Simulation summary

Pb3O2Br2 (No. 62) by r2SCAN+rVV10 -> net spin moment 0.00 μB per atom
Pd4ZnAl3 (No. 229) by PBEsol -> ρ 8.49 g/cm^3, density of states at the Fermi energy 0.33 per eV per atom
α-cristobalite SiO2 by HSE06, on the structure from r2SCAN+rVV10 -> high-frequency dielectric constant (HSE06) 2.24 [experiment: electronic permittivity 2.21 (in the basal plane)]
LaPtAuCd2 (No. 107) by r2SCAN -> net spin moment 0.00 μB per atom
Ca2SnS3 (No. 14) by HSE06 -> net spin moment 0.00 μB per atom
PaGeAs (No. 129) by r2SCAN -> decomposition energy (negative if stable) 16 meV per atom, density of states at the Fermi energy 0.46 per eV per atom
GeI2 (No. 186) by r2SCAN, of the electrons alone, at long wavelengths -> birefringence δ 0.581, index of refraction (n) 2.694
KScSe2 (No. 166) by r2SCAN+rVV10 -> εs 13.1
FeSe (P4/nmm) by r2SCAN -> vertical energy spacing from the valence band edge to the next band below 1.01 eV
TiMoH3 (Cmme) by r2SCAN (remark: the magnetic order is undecided) -> maximum local magnetic moment 0.12 μ_B, magnetic polarization J 0.06 T, abs(P(EF)) 0.0 %, energy change from FM to the most stable non-FM ordering 2 meV per magnetic atom
KWB3O8 (P1) by r2SCAN -> atomic volume 13.8 Å³/atom
Sb3AsO2S4 (No. 1) by r2SCAN+D4, averaged at 300 K -> mean hole effective mass mh* 0.52 m₀
Sc2Mg3Cd3 (No. 115) by phonons alone in r2SCAN, at 300 K -> electronic mean free path ℓ at T = 300 K calculated with r²SCAN 13.6 nm
wurtzite-derived Zn2SbN3 by r2SCAN -> electron effective mass m* 0.11 m₀
SrCaPd2H4 (P4/mmm) by PBEsol -> ωln 39.8 meV, defect-free London length λL 39 nm, intrinsic coherence length ξ0 5543 nm, electron–phonon coupling constant times mean square phonon energy 1945 meV²
Na2Nb2O5F2 (No. 109) by at 0 K, r2SCAN -> maximum clamped Pockels coefficient r^S 45.64 pm/V, clamped n³r along the optimal direction 367.3 pm/V, maximum clamped EO figure of merit n³r/εr (εr in the field direction) 12.66 pm/V